DFT results

Pd₃Au [R3̄m] by HSE => theoretical band-gap energy 0.00 eV
Ir₅Ni [P4/mmm] by PET-OMat-S (machine-learned potential) => volume per atom 13.9 Å^3/atom
La₂YFe₃Si₆ [C2/m] by PET-OMat-S (machine-learned potential) => volume per atom 17.6 Å^3/atom
Sn₂PtSSe₅ [P3m1], 6 GPa by r2SCAN+rVV10+SOC => volume per atom 21.2 Å^3/atom
Sc₆AlGaSi₄ [C2/m], +1.6% (001) biaxial strain by PET-OMAD-S (machine-learned potential) => volume per atom 18.8 Å^3/atom
Ti₄Ag [I4/mmm] by SevenNet-l3i5 (machine-learned potential) => c44 37.79 GPa, νH 0.411, longitudinal wave speed cL in a polycrystal 4.834 km/s, speed of sound (shear waves, polycrystal) 1.875 km/s, elastic Debye temperature θD 244.4 K
Sr2MnO2F2 [I4/mmm], on the lattice of Sr2CuO2F2 by r²SCAN (remark: without LO-TO splitting) => highest Γ-point phonon frequency 467 cm⁻¹
TiP-type zirconium monoarsenide by r²SCAN => electrical resistivity at 300 K 36.9 μΩ-cm; vs observed: resistivity 393 μΩ cm (powder, 300 K, four-lead)
ScPdP [P6̄2m] by PET-OMat-S (machine-learned potential) => c44 68.83 GPa, νH 0.302, longitudinal wave speed cL in a polycrystal 5.785 km/s, speed of sound (shear waves, polycrystal) 3.080 km/s, elastic Debye temperature θD 406.0 K
β-CoGa, applied [001]–[110] shear of +6.75% by optB88-vdW => theoretical band-gap energy 0.00 eV
Ba₂ScAuO₄ [P4/mmm], with the lattice vectors of Ba₂ScAgO₄ by r2SCAN+D3(BJ)-ATM (remark: without LO-TO splitting) => highest Γ-point phonon frequency 664 cm⁻¹
Pb6HgSTe6 [R3m] by MACE-MPA-0 (machine-learned potential) (remark: without LO-TO splitting) => highest Γ-point phonon frequency 204 cm⁻¹